Calculations on the neutral P vacancy in ordered AlP₀.₂As₀.₈ (space group R3m) (calculated in a cell of 40 atoms) with PBE (remark: doubtful: the moment doesn't fit the electron count, so bands are partly filled on this k-mesh) yield a net spin moment of the cell of 0.777 μB and a largest spin moment on one atom of 0.043 μB. Calculations on Bi on the Sn site in Cu₃Sn intermetallic (space group P6₃/mmc) (1 out of 6) with r2SCAN+SOC (remark: doubtful: it includes the strain energy of another functional's geometry) yield a substitution energy of 1.0 eV. Calculations on a neutral Co-on-Al antisite defect (next to 6 Al and 8 Cu) in CoCu₂Al₃ intermetallic (space group P4/mmm) (calculated in a cell of 24 atoms) with PBEsol yield a density of states within about 0.4 eV of the Fermi level of 0.429 states/eV per atom and a spin polarisation near the Fermi level of -14.35 %. With GLLB-SC, we obtain for W₂SSe₂Te (space group Cm) a hole mass (harmonic mean over directions) of 0.984 m_e. With LDA, we obtain for the (010) face of hafnium platinum germanide HfPtGe₂ (space group Pmn2₁) (thickness t = 11.7 Å) a work function of 4.1 eV. Calculations on a sheet of α-SnSe (space group Pnma) (4 layers) with HSE06@PBE (remark: doubtful: the step to a band edge, which was taken from another method's bands, may not hold here) yield an electron affinity of 3.4 eV. As measured, SnSe (orthorhombic (GeS-type, Pnma)) has an electron affinity of 4.03 eV ((100) face, photoemission plus optical absorption). With MACE-MPA-0 (machine-learned potential), we obtain for the (100) face of CoIrGeSi (space group P2₁) (thickness t = 14.1 Å) a surface energy of 1.2 J/m². With r2SCAN, we obtain for the manganese vanadium oxide Mn₂V₂O₇ (space group C2/m) an elastic Debye temperature of 465.1 K. Calculations on the (001) face of scheelite-type ZrGeO₄ (thickness t = 10.5 Å) with LAK yield an ionization potential of 7.9 eV. With HSE06@PBE, we obtain for the (101̄0) face of wurtzite ZnTe (space group P6₃mc) (thickness t = 3.7 Å) an ionization potential of 5.8 eV. As measured, ZnTe (cubic) has an ionisation energy of 5.76 eV (298 K, photoelectric threshold). Calculations on Ga₄In₂P₃As₃ (space group Cm) with PBEsol yield a mean electron effective mass of 0.05 electron masses. Calculations on TiSi₃O₈ (space group C222) with PBEsol yield a volume of 9 Å³ per atom. With PBE, we obtain for a (001) slab of niobium boride NbB (approx. thickness 8 Å, Mo instead of the outermost Nb) a mean distance to the nearest neighbour of 2.050 Å, a height between the outermost atoms of 6.101 Å and a distance from a replaced site to the nearest atom of the rest of the film of 2.266 Å. Calculations on AgNa₃Sb₄Se₇S (space group Cm) with r2SCAN+D3(BJ) (remark: doubtful: it includes the strain energy of another functional's geometry) yield a formation energy of -0.6 eV per atom. Calculations on the (112̄0) face of magnesium bismuth titanium oxide MgBi₂TiO₆ (space group R3̄) (thickness t = 11.3 Å) with PBEsol yield an ionization potential of 5.7 eV. With PBE, we obtain for the (100) face of ordered Si₀.₅Ge₀.₅ (space group Pmma) (H-capped slab of thickness 5.9 Å) (remark: doubtful: it includes the strain energy of another functional's geometry) a surface energy relative to the bulk and H2 molecules of 0.190 J/m². With LDA, we obtain for Ga₃AsN₂ (space group Cmc2₁) a calculated band gap of 1.3 eV. Calculations on P on the Te site (site 2 of 5) in BiSb₃SeTe₅ (space group Cm) (1 out of 15) with optB88-vdW yield a calculated gap between filled and empty levels of 0.000 eV. Calculations on a neutral Si-on-Ge antisite (next to 4 Si) in SnSi2Ge3 (space group P3m1) (24-atom cell) with r2SCAN yield a density of states within about 0.4 eV of the Fermi level of 0.058 states/eV per atom. With PBE, we obtain for P on the Se site (site 1 of 3) in a sheet of Ta₂PdS₃Se₃ (1 out of 9) a work function of 5.5 eV. Calculations on P on the S site (next to 1 Mo and 2 W) in ordered W₀.₅Mo₀.₅S₂ (space group Pmma) (1 out of 16) with r2SCAN+D3(BJ) yield a lattice constant a of 12.16 Å, a lattice constant b of 3.184 Å, a lattice constant c of 5.512 Å, a mean distance from the doped site to its 3 nearest neighbours of 2.407 Å and a change in volume per atom of -0.782 %. With PBE, we obtain for the (100) face of ordered GaP₀.₈Sb₀.₂ (space group Imm2) (thickness t = 6.0 Å) an ionization potential of 5.2 eV. With SevenNet-0 (machine-learned potential), we obtain for the (001) face of cobalt boride CoB (space group Pnma) (thickness t = 7.8 Å) a surface energy of 2.6 J/m². With PBE+D3(BJ), we obtain for cubic Mg₂Ge a calculated gap between filled and empty levels of 0.131 eV.